Simulation summary

## brown phase BaNd2CuO5
HSE06+D3 results
remark: 4f levels left out
computed band gap: 3.64 eV

## rock-salt NaCl (space group Fm-3m)
PBE0 results
computed band gap: 7.18 eV
experiment: band gap 9.1 eV

## K3B6O10Br (space group R3m, No. 160)
r2SCAN0 results
computed band gap: 7.77 eV

## NaSmP2S6 (space group P2_1/c, No. 14)
r2SCANh results
remark: 4f levels left out
computed band gap: 3.79 eV

## B20 OsSi, using the r²SCAN-relaxed structure
HSE06 results
computed band gap: 1.13 eV
experiment: band gap 0.34 eV (cubic FeSi type, 300 K)

## Cs2HgSn3S8 (space group P2_12_12_1, No. 19), lattice parameters and atomic positions from r2SCAN+rVV10
r2SCAN with spin-orbit coupling results
computed band gap: 2.02 eV
experiment: band gap 2.72 eV (orthorhombic)

## rock-salt NaF (space group Fm-3m, No. 225)
BEEF-vdW results
computed band gap: 6.35 eV
experiment: band gap 11.6 eV (NaCl structure)

## ferroelectric LiTaO3 (space group R3c), on the r2SCAN structure
HSE06 results
computed band gap: 5.43 eV
experiment: band gap 4.8 eV

## tetragonal CsAuI3 perovskite (space group I4/mmm, No. 139)
B3LYP results
computed band gap: 1.97 eV
experiment: band gap 1.31 eV (mixed-valence double perovskite, direct)

## cubic perovskite KTaO3, using the r²SCAN-relaxed structure
G₀W₀@r2SCAN, plus r2SCAN's shift by spin-orbit coupling results
computed band gap: 3.75 eV
experiment: band gap 3.55 eV (295 K, spectroscopic ellipsometry)

## NaIn(TeO3)2 (space group Pbca), on the r2SCAN structure
r2SCAN0 results
computed band gap: 5.34 eV

## cubic FeS2, using the r²SCAN-relaxed structure
r2SCAN0 results
computed band gap: 3.26 eV

## α-FeP4
r2SCANh results
computed band gap: 1.97 eV
experiment: band gap 0.32 eV (monoclinic, 300 K, thermal gap, twice the resistivity activation energy, resistivity vs temperature)

## K3SmAs2S8 (space group C2/c, No. 15), lattice parameters and atomic positions from r2SCAN+rVV10
HSE06 results
remark: 4f levels left out
computed band gap: 2.78 eV
experiment: band gap 2.2 eV (UV/vis/NIR spectroscopy)

## Cd4P2I3 (space group Pbca, No. 61)
BEEF-vdW results
computed band gap: 1.38 eV

## Rb2Cu2TiS4 (space group P42/mcm), on the r2SCAN structure
DD-r2SCANH with spin-orbit coupling results
computed band gap: 3.17 eV
experiment: optical gap 2.19 eV (at an unstated temperature, from optical measurements)

## tetragonal Cd3P2, using the r²SCAN-relaxed structure
LC-ωPBE results
computed band gap: 5.01 eV
experiment: band gap 0.55 eV (tetragonal)

## NiPS3 (space group C2/m, No. 12), lattice parameters and atomic positions from r2SCAN+rVV10
r2SCAN0 results
computed band gap: 4.34 eV
experiment: optical gap 1.8 eV (roughly, the onset of absorption above weak d–d peaks, between 10 and 400 K, by spectroscopic ellipsometry, on a single crystal)

## TlBiS2 (space group R-3m, No. 166)
B3LYP results
computed band gap: 1.55 eV
experiment: band gap 0.4 eV

## Tl3PS4 (space group Pnma), on the r2SCAN+rVV10 structure
CAM-B3LYP results
computed band gap: 5.24 eV
experiment: band gap 2.0 eV (from S K emission and absorption edges, error 0.2 eV, X-ray emission and absorption)

## KSb (space group P21/c), on the r2SCAN+rVV10 structure
r2SCANh results
computed band gap: 1.37 eV
experiment: band gap 0.9 eV

## yellow-phase CsSnI3 (space group Pnma, No. 62)
HSE06 results
computed band gap: 2.72 eV

## pseudobrookite MgTi2O5
LDA results
computed band gap: 2.82 eV
experiment: band gap 3.4 eV (pseudobrookite)

## eitelite Na2Mg(CO3)2
B3LYP results
computed band gap: 6.82 eV